How well do first-principles methods describe C15H15Cl5Cu5N3S3 (Cm)?

Volume
- calculated, r²SCAN+rVV10: 11.99 Å³/atom
- measured: 12.72 Å³/atom (298 K, diffraction)